Calculated properties

When rock-salt SSr (+0.8% uniaxial strain along [111]) is calculated with AM05, the mean atomic volume is 27.3 Å³ per atom. In the lab, unstrained SSr (Fm-3m) shows a volume of 27.14 Å³/atom (diffraction).
When CdSe₂Te₂Zn₃ (R3m, no. 160) (+0.75% uniaxial strain along [11-20]) is calculated with PBEsol, the mean atomic volume is 26.6 Å³ per atom.
We ran PET-OMat-S+D3(BJ) (machine-learned potential) on BaAlGaSe4 (Ama2) (-3% uniaxial strain along [001]) and found that its mean atomic volume is 28.1 Å³ per atom.
When TaIr (P4/mmm) is calculated with PBEsol, the mean atomic volume is 15.6 Å³ per atom. Experimentally, TaIr (Pmma) has a volume of 15.47 Å³/atom (diffraction).
When AsGe₂LaPt (I4mm, no. 107) is calculated with AM05, the mean atomic volume is 20.0 Å³ per atom.
When BeCd₂MgSe₄ (Pm, no. 6) is calculated with PBEsol, the mean atomic volume is 24.5 Å³ per atom.
We ran GFN1-xTB (tight binding) on AlGaIn₄N₆ (Pm, no. 6) and found that its mean atomic volume is 15.5 Å³ per atom.
When AuScY (I4mm, no. 107) is calculated with r2SCAN, the mean atomic volume is 24.3 Å³ per atom.
When Al₃InN₃Sb (Pm, no. 6) is calculated with LDA, the mean atomic volume is 15.0 Å³ per atom.
We ran HSE06 on CdSb₂Sr₂ (Cmc2₁, no. 36) (+1% uniaxial strain along [001]) and found that its mean atomic volume is 34.3 Å³ per atom.
We ran LDA on BrClI₂Rb₂ (Cm, no. 8) and found that its mean atomic volume is 38.9 Å³ per atom.
When C₂Ge₂Mn₃V (P3m1, no. 156) is calculated with r2SCAN+rVV10, the mean atomic volume is 11.2 Å³ per atom.
We ran r2SCAN+D3(BJ)-ATM on Zn2HfO4 (C2/m) (-0.5% biaxial strain in the (010) plane) and found that its mean atomic volume is 12.5 Å³ per atom.
When CSi (P4₂/mnm, no. 136) (-2% uniaxial strain along [100]) is calculated with r2SCAN, the mean atomic volume is 10.6 Å³ per atom. When unstrained CSi (R3m) is measured, the volume is 10.33 Å³/atom (diffraction).
We ran PBEsol on Mg₃SSe₂ (Immm, no. 71) (+1% biaxial strain in the (001) plane) and found that its mean atomic volume is 19.5 Å³ per atom.
We ran LDA on FeNaO₃ (R3̄, no. 148) and found that its mean atomic volume is 10.4 Å³ per atom.
When IrN₂PtSr₂ (Pmmm, no. 47) is calculated with PBEsol, the mean atomic volume is 18.2 Å³ per atom.
We ran r2SCAN+SOC on F₄LuS₄Sc₃ (I4mm, no. 107) (+2.25% biaxial strain in the (110) plane) and found that its mean atomic volume is 14.5 Å³ per atom.
We ran PBEsol on C2Ge7Si3 (P3m1) and found that its mean atomic volume is 18.2 Å³ per atom.
We ran MACE-MPA-0 (machine-learned potential) on rock-salt CTi (Fm3̄m, no. 225) and found that its mean atomic volume is 10.2 Å³ per atom. When CTi (Fm-3m) is measured, the volume is 10.13 Å³/atom (diffraction).
We ran r2SCAN on AlB₄Zr (Pmmm, no. 47) (1 + 1 superlattice) and found that its mean atomic volume is 9.4 Å³ per atom.
We ran HISS on GaTi₅ (Cmmm, no. 65) (+1% uniaxial strain along [001]) and found that its mean atomic volume is 16.5 Å³ per atom.
We ran PBEsol on wurtzite HgSe and found that its mean atomic volume is 28.9 Å³ per atom. Experimentally, HgSe (F-43m) has a volume of 28.15 Å³/atom (diffraction).
When NbSe4 (P4/mcc) is calculated with HSE06, the mean atomic volume is 22.2 Å³ per atom.